Calculated properties

orthorhombic barium iodide (space group Pmn2$_1$) by r²SCAN+rVV10 => calculated smallest direct band-gap energy E$_g$,dir 3.99 eV
NaTe2O6 (space group P1) by r2SCAN meta-GGA => static dielectric constant κ 12
cubic ThNiH$_4$ (space group F$\bar{4}$3m) by r2SCAN meta-GGA => E$_f$ -0.4 eV atom⁻¹
Cu2MgSnSe4 (space group I-42m) by r²SCAN with spin-orbit coupling => band gap calculated with r2SCAN including spin-orbit coupling 0.22 eV, r2SCAN topological gap 0.00 eV
Li9Al4Sn5 (space group P-3m1) by r²SCAN, from the optical spectrum => Drude plasma frequency 3.49 eV
BiCu$_{2}$S$_{4}$Y (space group #156) by r²SCAN, from the elastic constants => polycrystalline P-wave velocity V$_P$ 4.68 km s⁻¹, S-wave velocity V$_S$ of the polycrystalline aggregate 2.44 km s⁻¹, Θ$_D$ (elastic) 291 K
RbSbCl2F2 (space group P21/m) by r2SCAN meta-GGA => calculated energy gap 4.2 eV
CuW3O9 (space group P4/mmm) by r2SCAN meta-GGA => calculated energy gap 0.0 eV
cubic MgS$_2$ (space group Pa$\bar{3}$) by HSE06 hybrid DFT => calculated energy gap 3.5 eV
DyS2 (space group P4/nmm) by r2SCAN meta-GGA => G 49 GPa, tensile modulus 125 GPa
Sr2MgO2Cl2 (space group I4/mmm), carriers: both by full matrix elements in PBEsol, on HSE06's bands => electron mobility calculated with full electron–phonon matrix elements 39 cm²/Vs, μ$_p$ (full-matrix-element calculation) 4 cm²/Vs
monoclinic lead magnesium niobate (space group C2/m) by r2SCAN meta-GGA => calculated energy gap 2.6 eV [lab value: Pb3MgNb2O9 (alloy, Pm-3m): band gap 3.41 eV (spectroscopic ellipsometry)]
cubic Li$_7$Be$_4$Si$_3$B (space group P$\bar{4}$3m) by r2SCAN meta-GGA => V/N 11 Å3/atom
rhombohedral Ti$_5$C$_3$N$_2$ (space group R$\bar{3}$m) by r2SCAN meta-GGA => theoretical density 5.11 g/cc, energy above the convex hull of competing phases 5 meV per atom, cohesive energy 6.98 eV atom⁻¹, D(E$_F$) 0.27 per eV per atom
orthorhombic KCu$_2$NbS$_4$ (space group Ama2) by the Bethe-Salpeter equation (on r²SCAN's bands) => BSE-calculated electron–hole binding energy of the lowest-lying spin-singlet exciton 0.510 eV, singlet–triplet exchange splitting of the lowest exciton 64.0 meV
orthorhombic RbCu$_2$S$_2$ (space group Pnnm) by r2SCAN meta-GGA => photon-energy span of the optically clear window above the lowest-lying plasmon mode 1.56 eV, width of the energy window where the principal components of Re ε differ in sign 1.58 eV, C* (CIE L*C*h) 39, CIELAB lightness 44, a* (+ red, − green) 32, color coordinate b* 21